Calculated properties

Calculations on a neutral Li vacancy in alpha-LiIO3 (30-atom cell, from the pure elements) with PBE+D3(BJ) (remark: doubtful: it includes the strain energy of another functional's geometry) yield a defect formation energy of 5.00 eV. Calculations on the trigonal Te (0001) surface (P3_121, trigonal) (11.9 Å film) with HSE03 yield an ionization potential of 5.35 eV. When Te (P3121) is measured, the ionisation energy is 4.9 eV (photoemission threshold). With r²SCAN, we obtain for a sheet of VSeTe (P-3m1) (3 layers) (remark: doubtful) a work function of 5.37 eV. With GGA-PBEsol, we obtain for the orthorhombic CaMgF4 (0 1 0) surface (Cmmm, orthorhombic) (10.7 Å film) (remark: doubtful: it includes the strain energy of another functional's geometry) a surface energy of 0.54 J/m². With PBE+rVV10L, we obtain for the (001) surface of rock-salt ScN (Fm-3m) (8.9 Å film) a work function of 3.55 eV. Calculations on the tetragonal RhCuAl4 (1 0 0) surface (I422, tetragonal) (9.0 Å film) with GGA-PBE yield a work function of 4.07 eV. Calculations on rhombohedral ScAlO3 (R32, rhombohedral) with SevenNet-l3i5 (machine-learned potential) yield a volume of 10.3 Å³ per atom. When ScAlO3 (Pnma) is measured, the volume is 9.30 Å³/atom (293 K, diffraction). Calculations on the antifluorite Rh2P (1 1 1) surface (19.0 Å film) with GGA-PBEsol yield a density of states within about 0.2 eV of the Fermi level of 0.341 states/eV per atom.